Computed values

| formula | space group | case | measured | method | result |
|---|---|---|---|---|---|
| SeS | P4/mmm | - | - | DFT-PBE | density of states within about 0.4 eV of the Fermi energy 0.526 states/eV per atom; ΔE_mix vs. Cmmm S and Cmmm Se 5.474 meV atom⁻¹ |
| AgInS2 | Pna21 | (100) surface, 10.5 Å film | bulk AgInS2 (Pna21): band gap = 1.98 eV (300 K, polarized electroreflectance) | DFT-PBEsol | theoretical E_gap 0.8 eV |
| HfMoN2 | P-6m2 | neutral Mo vacancy, cell size N_atoms = 36 | - | r²SCAN+SOC | density of states within about 0.4 eV of the Fermi energy 0.459 states/eV per atom |
| Nb2WMoS8 | P-6m2 | substitutional Br impurity at the S site (site 1 of 4), site fraction 1/24 | - | rev-vdW-DF2 | ΔE_sub -0.3 eV |